Computed values

Crystal; Space group; Functional; Remark; Calculated VBM–CBM gap [eV]; measured
DyHCl2; P21/m; HSE06 hybrid DFT; 4f levels left out; 4.34; -
Cu2MgSiTe3S; No. 8; HSE06 hybrid DFT; -; 1.71; -
TiReSi; No. 189; r2SCAN meta-GGA; -; 0.00; -
Ti2Sn3O10; No. 35; HSE06 hybrid DFT; -; 3.61; -
AgMg2GaTe4; No. 121; DD-RSH-CAM with spin-orbit coupling; -; 2.38; -
wurtz-stannite Li2CdGeO4; -; DD-r2SCANH with spin-orbit coupling; -; 5.73; -
YInO3; P63cm; DD-r2SCANH with spin-orbit coupling; -; 4.58; band gap 3.8 eV (powder, diffuse reflectance edge)
Li4SrP2; No. 166; HSE06+D3; -; 1.57; -
Ca3Al2O6; No. 148; HSE06 hybrid DFT; -; 4.92; -
Sr3TaAs3O; Pnma; HSE06 hybrid DFT; -; 1.85; -
SrAs2O6; No. 162; evGW0; -; 6.96; -
MgCd7Te8; F-43m; DD-RSH-CAM with spin-orbit coupling; -; 1.90; -
WAs14O24; No. 1; r2SCANh; -; 4.64; -
Ca6TiO8; No. 225; HSE06 hybrid DFT; -; 5.25; -
Pb3GeS4; I4/mmm; HSE06 hybrid DFT; -; 0.50; -
Sc4Te4Se; No. 12; r2SCAN+rVV10; -; 0.00; -
imiterite Ag2HgS2; -; HSE06 hybrid DFT; -; 1.47; -
MgZn4S5; P3m1; HSE06 hybrid DFT; -; 3.50; -
ScAlCO; No. 166; rev-vdW-DF2; -; 0.54; -
AcIn4; No. 74; r2SCAN+rVV10; -; 0.00; -
Sc4In2O9; P-3c1; PBE0; -; 6.14; -
defect chalcopyrite CdGa2S4; No. 82; HSE06 hybrid DFT; -; 3.26; band gap 3.44 eV
CaTeO3; No. 4; DD-RSH-CAM with spin-orbit coupling; -; 5.97; -
ordered Mg0.5Zn0.5S; No. 115; HSEsol; -; 3.72; -